When CaCr2Ga9 in P6/mmm is calculated with PBE, the volume is 17 Å³/atom.
When orthorhombic gallium orthotantalate (GaTaO4) in P21212 is calculated with GW (G0W0@r2SCAN), the computed band gap is 4.5 eV. In the lab, GaTaO4 (P2/c) shows a band gap of 4.61 eV (powder, diffuse reflectance).